Calculations on MoMn3Ge4 (R3) with MACE-MPA-0 (machine-learned potential) yield a bulk modulus K of 103 GPa. Calculations on ordered ZnTe0.25Se0.75 (P-43m) with Stillinger-Weber (force field) yield a bulk modulus K of 72 GPa. Calculations on zinc-blende ZnSe (F-43m) with SCAN yield a bulk modulus K of 68 GPa. Measurements on it find a bulk modulus of 62 GPa (zincblende, ultrasonic). Calculations on HfZr3S8 (C222) with LDA yield a bulk modulus K of 62 GPa. Calculations on As2S3 (C2/m) with MACE-MPA-0+D3(BJ) (machine-learned potential) yield a bulk modulus K of 25 GPa. Experimentally, As2S3 (monoclinic alpha (orpiment), P21/c) has a bulk modulus of 13.3 GPa (300 K, high-pressure powder XRD). With GFN1-xTB (tight binding), we obtain for ordered Ga0.875Al0.125Sb0.25As0.75 (R3) a bulk modulus K of 56 GPa. With PBEsol, we obtain for La2ScInO6 (P21/c) a bulk modulus K of 161 GPa. With SevenNet-l3i5 (machine-learned potential), we obtain for InNa7O4 (Cmmm) a bulk modulus K of 27 GPa. Calculations on GeS (R3m) with RPBE (remark: doubtful: it relaxed to a cell whose proportions differ from the given one's by over 8%) yield a bulk modulus K of 21 GPa. Experiment gives GeS (alpha-SnS type, Pnma) a bulk modulus of 40.7 GPa. Calculations on IrPdNi2Si4 (Pm) with PET-OMat-S (machine-learned potential) yield a bulk modulus K of 168 GPa. Calculations on CuGaTe2 (P4/mmm) with PET-MAD-S 1.6 (machine-learned potential) yield a bulk modulus K of 61 GPa. Measurements on CuGaTe2 (chalcopyrite, I-42d) find a bulk modulus of 44 GPa. Calculations on Sn4C3Ge (P-43m) with LDA yield a bulk modulus K of 108 GPa. Calculations on Ga3N2As (Imm2) with PBEsol yield a bulk modulus K of 127 GPa. With PET-MAD-S 1.6+D3(BJ) (machine-learned potential), we obtain for ordered Cd0.5Mg0.5S0.75Se0.25 (Pmm2) a bulk modulus K of 58 GPa. With PET-OMat-S (machine-learned potential), we obtain for Co3PdGeSi3 (Pm) a bulk modulus K of 168 GPa. With PBE+D3(BJ), we obtain for Bi2SeTe2 (R3m) a bulk modulus K of 40 GPa. In experiments on Bi2SeTe2 (alloy, R-3m), the bulk modulus is 38.3 GPa (synchrotron powder diffraction). Calculations on ordered CdSe0.5Te0.5 (R3m) with LDA yield a bulk modulus K of 54 GPa. With SevenNet-0 (machine-learned potential), we obtain for CdSnO3 (R32) a bulk modulus K of 144 GPa. Experiment gives CdSnO3 (phase not stated) a bulk modulus of 185 GPa. Calculations on C11b FeAl2 with PBEsol yield a bulk modulus K of 156 GPa. Calculations on ordered InAl0.75Ga0.25S3 (R3) with SevenNet-l3i5 (machine-learned potential) yield a bulk modulus K of 79 GPa. Calculations on ordered GaP0.5Sb0.5 (P3m1) with PBE yield a bulk modulus K of 55 GPa. Calculations on ordered CdS0.25Se0.25Te0.5 (Pm) with PET-OMAD-S (machine-learned potential) yield a bulk modulus K of 47 GPa. Calculations on TaW4Nb3 (Cmmm) with PET-MAD-S 1.6 (machine-learned potential) yield a bulk modulus K of 165 GPa. With MACE-MPA-0 (machine-learned potential), we obtain for NbIr3 (Pm-3m) a bulk modulus K of 375 GPa. Calculations on PbNbO3 (Pm-3m) with PBEsol yield a bulk modulus K of 196 GPa. With EAM (force field), we obtain for CoPtPd (P3m1) a bulk modulus K of 239 GPa. With PBE, we obtain for YGa4AlN6 (Cm) a bulk modulus K of 160 GPa. Calculations on double perovskite Cs2AgInBr6 with optB88-vdW yield a bulk modulus K of 26 GPa. Calculations on Mg3Sb2 (P-3m1) (on the lattice of Mg3Bi2) with r2SCAN yield a bulk modulus K of 35 GPa. In experiments on unstrained Mg3Sb2 (P-3m1), the bulk modulus is 36.4 GPa (resonant ultrasound spectroscopy). Calculations on cubic ZrO2 with PBEsol yield a bulk modulus K of 254 GPa. Measurements on ZrO2 (cubic, Fm-3m) find a bulk modulus of 239 GPa (film, nanostructure, nanocrystalline, 5-10 nm grains, stabilizer-free, derived from indentation, nanoindentation). With PBEsol, we obtain for NaCl-type HgTe (initial symmetry R-3m) a bulk modulus K of 60 GPa. When HgTe (F-43m) is measured, the bulk modulus is 42.2 GPa (quoted from Landolt-Börnstein). With PET-OMat-S+D3(BJ) (machine-learned potential), we obtain for Mg3Zn3STe5 (P3m1) a bulk modulus K of 46 GPa.